At the DFT (r2SCAN) level, CaCd$_2$Fe(SO$_4$)$_4$ (space group #6) (remark: the magnetic order is undecided) shows a maximum atomic magnetic moment μ$_{max}$ of 3.47 Bohr magnetons and a saturation magnetic polarisation J$_s$ of 0.16 T.

At the DFT (r2SCAN) level, MnCrS$_2$Cl (space group #62) shows a maximum atomic magnetic moment μ$_{max}$ of 4.32 Bohr magnetons, a saturation magnetic polarisation J$_s$ of 0.25 T and a FM stabilisation energy against the most favourable competing order of -26 meV per magnetic atom.

At the DFT (r2SCAN) level, Ba2FeMoO6 (space group R-3m) shows a maximum atomic magnetic moment μ$_{max}$ of 3.72 Bohr magnetons, a saturation magnetic polarisation J$_s$ of 0.34 T, a Fermi-level spin polarization magnitude of 100 % and a FM stabilisation energy against the most favourable competing order of 20 meV per magnetic atom. When Ba2FeMoO6 (Fm-3m) is measured, the ordered moment is 4.1 μB (for Fe, give or take 0.1, at 10 K, by neutron diffraction, on a powder) and the saturation moment per atom is 0.372 μB (polycrystal, 10 K, SQUID magnetometry).

At the DFT (r2SCAN) level, BiCuF$_6$ (space group #14) shows a maximum atomic magnetic moment μ$_{max}$ of 1.17 Bohr magnetons, a saturation magnetic polarisation J$_s$ of 0.00 T and a FM stabilisation energy against the most favourable competing order of -49 meV per magnetic atom.

According to r2SCAN+U, NiSnF$_4$ (space group #43) has a maximum atomic magnetic moment μ$_{max}$ of 1.75 Bohr magnetons, a saturation magnetic polarisation J$_s$ of 0.00 T and a FM stabilisation energy against the most favourable competing order of -18 meV per magnetic atom.

According to DFT (r2SCAN), MnCr$_2$TiS$_6$ (space group #146) has a maximum atomic magnetic moment μ$_{max}$ of 4.13 Bohr magnetons, a saturation magnetic polarisation J$_s$ of 0.07 T and a FM stabilisation energy against the most favourable competing order of -28.7 meV per magnetic atom.

At the r2SCAN+U level, SrMnTc$_2$O$_6$ (space group #31) shows a maximum atomic magnetic moment μ$_{max}$ of 4.26 Bohr magnetons, a saturation magnetic polarisation J$_s$ of 0.00 T and a FM stabilisation energy against the most favourable competing order of -3.1 meV per magnetic atom.

At the hybrid DFT (HSE06) level, h-SmMnO$_3$ (remark: 4f moments left out) shows a maximum atomic magnetic moment μ$_{max}$ of 3.24 Bohr magnetons, a saturation magnetic polarisation J$_s$ of 0.24 T and a FM stabilisation energy against the most favourable competing order of -28 meV per magnetic atom.

At the DFT (r2SCAN) level, Mn$_4$TaS$_8$ (space group #160) (remark: the magnetic order is undecided) shows a maximum atomic magnetic moment μ$_{max}$ of 4.06 Bohr magnetons, a saturation magnetic polarisation J$_s$ of 0.39 T, a Fermi-level spin polarization magnitude of 9 % and a FM stabilisation energy against the most favourable competing order of -11 meV per magnetic atom.

At the DFT (r2SCAN) level, KNiCoTe$_2$ (space group #119) shows a maximum atomic magnetic moment μ$_{max}$ of 1.92 Bohr magnetons, a saturation magnetic polarisation J$_s$ of 0.00 T, a Fermi-level spin polarization magnitude of 0.0 % and a FM stabilisation energy against the most favourable competing order of -11 meV per magnetic atom.

According to r2SCAN+U, Mn$_3$Ta$_6$O$_{11}$ (space group #164) (remark: the magnetic order is undecided) has a maximum atomic magnetic moment μ$_{max}$ of 4.21 Bohr magnetons, a saturation magnetic polarisation J$_s$ of 0.00 T and a FM stabilisation energy against the most favourable competing order of -29 meV per magnetic atom.

At the r2SCAN+U level, LiCoF$_4$ (space group #109) shows a maximum atomic magnetic moment μ$_{max}$ of 3.10 Bohr magnetons, a saturation magnetic polarisation J$_s$ of 0.00 T and a FM stabilisation energy against the most favourable competing order of -34 meV per magnetic atom. Experimentally, LiCoF4 (P21/c) has an ordered moment of 3.62 μB (for Co, 2 K, neutron powder diffraction).